Al₅N₆Sc (space group P4̄m2, no. 115), (110) in-plane biaxial strain of -1.6% by GW (G0W0 from r²SCAN) (remark: doubtful: the step to a band edge, which was taken from another method's bands, may not hold here) => computed band gap 4.08 eV
Li2CdGeSe2Te2 (space group Fmm2), -1% biaxial strain in the (010) plane by DFT-HSE06 => computed band gap 1.44 eV
NiV₅ (space group P2/m, no. 10) by HISS => computed band gap 0.00 eV
AlPd₂ (space group C2/m, no. 12) by HISS => computed band gap 0.00 eV
metacinnabar (mercury(II) sulfide) by revPBE0 => computed band gap 1.18 eV [observed: HgS (F-43m): optical gap = 0.54 eV (film, absorption edge from transmission and reflection)]
InY₂Zn (space group P4/mmm, no. 123), -1.2% uniaxial deformation along [001] by DFT-PBEsol => computed band gap 0.00 eV
BaSr2CaTe4 (space group P2/m), +1% biaxial strain in the (100) plane by DFT-HSE06 => computed band gap 2.36 eV
CuGeTi₂ (space group P4/mmm, no. 123), +1% (001) biaxial strain, out-of-plane dimension fixed by optB88-vdW => computed band gap 0.00 eV
As₂CdSr₂ (space group Cmc2₁, no. 36) by DFT-r2SCAN => computed band gap 0.97 eV
Ca₃F₃N (space group Pm3̄m, no. 221) by DFT-HSE06 => computed band gap 3.26 eV
SiF₄ (silicon(IV) fluoride) (space group I4̄3m, no. 217), at a pressure of 2 GPa by DD-r²SCANH => computed band gap 15.25 eV
CaK₂O₇Ta₂ (space group I4/mmm, no. 139) by DFT-r2SCAN => computed band gap 2.59 eV